Simulation summary

| formula | space group | case | theory | result | lab value |
|---|---|---|---|---|---|
| MoO4Rb2 (100) surface | Fd-3m | - | DFT (r2SCAN) | surface energy 0.2 J/m2 | - |
| ScCm7Mo6O30 | R-3 | temperature: 300 | Boltzmann equation in r2SCAN+U | mean relative phonon linewidth at 300 K (r2SCAN+U) 3.5 %; wave-like tunneling fraction of the lattice thermal conductivity at 300 K from the Boltzmann transport equation with r2SCAN+U 40.17 % | - |
| Co2InSbTa2 | P-4m2 | temperature: 300 | r2SCAN+rVV10 | κ_ph ∥ c (300 K, BTE, r2SCAN) 18.94 W/(m K) | - |
| Ca5Fe2N4 | P4/ncc | - | DFT (r2SCAN) | modulus of elasticity in shear 37 GPa; Young's modulus (Y) 93 GPa | - |
| DyMg2Rh3 | P4/mmm | - | DFT (r2SCAN) | modulus of elasticity in shear 56 GPa; Young's modulus (Y) 146 GPa | - |
| AgCs8 | I4/m | - | DFT (r2SCAN) | atomic volume 102 A^3/atom | - |
| TaNb3B4O16 | P-4m2 | (112) surface | DFT (r2SCAN) | surface energy 1.0 J/m2 | - |
| Tc | P6_3/mmc | - | DFT (r2SCAN) | density 11.44 g cm⁻³; signed distance to the hull of all other phases (positive above) 2 meV atom⁻¹; cohesive energy of the solid 6.26 eV atom⁻¹; total DOS at the Fermi energy 0.79 per eV per atom | Tc (hex, P63/mmc): density = 11.5 g/cm³; Tc (hexagonal, P63/mmc): cohesive energy = 6.85 eV per atom |
| Ca2K5Na2Te3 | P-3m1 | spin-orbit: if heavy | the Boltzmann equation for a metal (r2SCAN, scaled by Ziman's formula, with PBEsol's spin-orbit correction) | r2SCAN Ziman electron-phonon resistivity at 77 K, SOC-corrected where applicable 2.94 μΩ cm | - |
| Al15Co17 | P4/mmm | - | DFT (r2SCAN) | bulk elastic modulus 182 GPa | - |
| B1 InN | - | - | DFT (r2SCAN) | bulk elastic modulus 186 GPa | bulk modulus = 170 GPa |
| ordered AgGeSbSe2.5S0.5 (001) surface | P2_1 | - | DFT (r2SCAN) | surface energy 0.2 J/m2 | - |